gold(III) phosphate (AuPO4) in C2/c, Pt atom occupying an Au lattice site, substituted fraction x = 1/6
functional: r²SCAN+rVV10
remark: doubtful
computed widest band gap in the vicinity of the Fermi level: 1.245 eV

6H-zinc sulfide in P6_3mc
functional: r²SCANh
computed widest band gap in the vicinity of the Fermi level: 3.403 eV
computed occupied-unoccupied gap: 3.403 eV
expt.: band gap 3.84 eV (6H)

LaTa3O9 in Pnma
functional: PBEsol
computed widest band gap in the vicinity of the Fermi level: 2.824 eV
computed occupied-unoccupied gap: 2.824 eV
expt.: LaTa3O9 (perovskite): band gap 3.87 eV

CuAu-type copper indium sulfide, Co atom occupying an In lattice site, substituted fraction x = 1/8
functional: BEEF-vdW
remark: doubtful: the moment doesn't fit the electron count, so bands are partly filled on this k-mesh
computed widest band gap in the vicinity of the Fermi level: 0.295 eV
computed occupied-unoccupied gap: 0.000 eV
expt.: undoped CuInS2 (chalcopyrite, I-42d): band gap 1.5 eV (298 K)

MgV2O5 in Cmcm, W atom occupying a vanadium lattice site, substituted fraction x = 1/12
functional: r²SCAN+D3(BJ)
computed widest band gap in the vicinity of the Fermi level: 1.141 eV
computed occupied-unoccupied gap: 0.000 eV

LaY3O6 in R3, neutral vacant Y site (site 3 of 3), supercell of 70 atoms
functional: HSE06
computed widest band gap in the vicinity of the Fermi level: 3.586 eV
computed occupied-unoccupied gap: 1.964 eV
net μ_spin per cell: 3 μB
largest single-site spin moment (m_max): 0.711 μB

Zn3Ta2O8 in C2/c, Sn substituting for Ta, 1 in 4
functional: LDA
computed widest band gap in the vicinity of the Fermi level: 3.138 eV
computed occupied-unoccupied gap: 0.000 eV
expt.: undoped Zn3Ta2O8 (C2/c): band gap 4.5 eV (powder, UV-Vis diffuse reflectance)

2H-barium nickelate, Rb atom occupying a Ba lattice site, substituted fraction x = 1/6
functional: HSE06
computed widest band gap in the vicinity of the Fermi level: 3.072 eV
computed occupied-unoccupied gap: 0.000 eV

Cd7ZnS2Se6 in Pm, Cl atom occupying a S lattice site (next to 3 Cd and 1 Zn), substituted fraction x = 1/4
functional: HSE06
computed widest band gap in the vicinity of the Fermi level: 1.442 eV
computed occupied-unoccupied gap: 0.000 eV

Tl2ZrS3 in P21/m, Ti substituting for Zr, 1 in 4
functional: HSEsol
computed widest band gap in the vicinity of the Fermi level: 1.194 eV
computed occupied-unoccupied gap: 1.194 eV

hexagonal rubidium hexafluorogermanate in P6_3mc, Ra atom occupying a Rb lattice site (site 1 of 2), substituted fraction x = 1/8
functional: N12
remark: doubtful: the moment doesn't fit the electron count, so bands are partly filled on this k-mesh
computed widest band gap in the vicinity of the Fermi level: 4.071 eV
computed occupied-unoccupied gap: 0.000 eV

SbTeCl in P3m1
functional: TM
computed widest band gap in the vicinity of the Fermi level: 1.010 eV
computed occupied-unoccupied gap: 1.010 eV